First-principles data

We ran linear response in PBEsol on Li<sub>2</sub>IrN (Immm) and found that its electron-phonon coupling λ is 0.33.
We ran r2SCAN, static, by perturbation theory on NbTaH6As4O18 (P1, no. 1) and found that its powder's static d is 2.66 pm/V and its static d for like polarisations in the best direction is 3.53 pm/V.
We ran DFT-r2SCAN on cadmium monosulfide (CdS) (Pm-3n) and found that its density is 3.81 g/cm³, its energy above competing phases is 107 meV/atom and its cohesive energy is 2.72 eV/atom. In experiments on CdS (P63mc), the cohesive energy is 538 kJ/mol, or 2.79 eV per atom (heats of formation). In experiments on CdS (hexagonal, P63mc), the density is 4.826 g/cm³ (single crystal, 298 K).
When Al2BiTe2 (P-3m1, no. 164) (temperature: 300) is calculated with Boltzmann equation in r2SCAN+D4, the mean lattice thermal conductivity at 300 K by the Boltzmann equation in r2SCAN is 4.23 W/(m K).
We ran r2SCAN+rVV10 on NaCu<sub>3</sub>S (P4/nmm) and found that its highest plasma frequency of any direction is 3.71 eV and its difference between the highest and the lowest plasma frequency is 3.22 eV.
When In<sub>2</sub>O<sub>2</sub>(CO<sub>3</sub>) (Cm) is calculated with DFT-r2SCAN, the electron effective mass is 0.37 m_e.
When CaHCl (P63/mmc) is calculated with DFT-HSE06, the calculated least direct gap is 4.90 eV.
When Ac<sub>2</sub>MgTiO<sub>6</sub> (P2<sub>1</sub>/m) is calculated with DFT-r2SCAN, the static dielectric constant is 71.
We ran DFT-r2SCAN on CaPt<sub>2</sub>Zn<sub>2</sub> (I4/mmm) and found that its density is 10.02 g/cm³, its energy above competing phases is 47 meV/atom, its cohesive energy is 4.03 eV/atom and its states at Fermi level is 0.34 per eV per atom.
When LuMnC<sub>2</sub> (Pnma) is calculated with DFT-r2SCAN, the magnetic moment is 0.0 μB/atom.
We ran a relaxation time of 10 fs in r2SCAN with spin-orbit coupling on NdZnAsO (P4/nmm) and found that its peak power factor with electrons at 600 K for 10 fs is 13.7 μW/(cm K²) and its peak power factor with holes at 600 K for 10 fs is 34.7 μW/(cm K²).
When NaZnP (P6<sub>3</sub>/mmc) is calculated with DFT-HSE06, the formation energy is -0.5 eV/atom.
When Hf<sub>3</sub>InH<sub>2</sub> (Ama2) is calculated with r2SCAN+rVV10, the magnetic moment is 0.0 μB/atom.
When beta-sodium azide is calculated with DFT-r2SCAN, the electronic permittivity by r2SCAN is 2.27. As measured, it has an electronic permittivity of 2.2.
We ran r2SCAN+rVV10 on Nb<sub>4</sub>AsPTe<sub>4</sub> (P-3m1) and found that its highest plasma frequency of any direction is 3.83 eV and its difference between the highest and the lowest plasma frequency is 3.22 eV.
We ran r2SCAN+D4 on Bi<sub>3</sub>CdO<sub>5</sub>I (P2<sub>1</sub>) and found that its density is 7.80 g/cm³.
When potassium aluminium tetrafluoride (KAlF<sub>4</sub>) (Cmcm) is calculated with DFT-r2SCAN, the volume is 14 Å³/atom. Experimentally, KAlF4 (P4/mbm) has a volume of 13.06 Å³/atom (diffraction).
We ran DFT-PBEsol on Ti<sub>2</sub>FeRu (Fm-3m) and found that its volume is 13 Å³/atom.
When LiSrSb (Pnma) is calculated with DFT-r2SCAN, the density is 4.35 g/cm³, the energy above competing phases is -79 meV/atom and the cohesive energy is 3.11 eV/atom.
We ran r2SCAN+rVV10 on ordered PbTe<sub>0.5</sub>S<sub>0.5</sub> (R-3m) and found that its density is 7.95 g/cm³, its energy above competing phases is 23 meV/atom and its cohesive energy is 3.50 eV/atom.
When KP4O6Cl (P6/mmm) is calculated with rev-vdW-DF2, the magnetic moment is 0.0 μB/atom.
When TiCuSiAs (P4/nmm) is calculated with DFT-r2SCAN, the magnetic moment is 0.0 μB/atom.
We ran DD-r2SCANH with spin-orbit coupling on CsCuO (Cmcm) and found that its excess of the least direct gap over the band gap by DD-r2SCANH is 0.02 eV.
When NaBeAs (P63/mmc) is calculated with r2SCAN+rVV10, the volume is 18 Å³/atom. Experimentally, it has a volume of 18.85 Å³/atom (diffraction).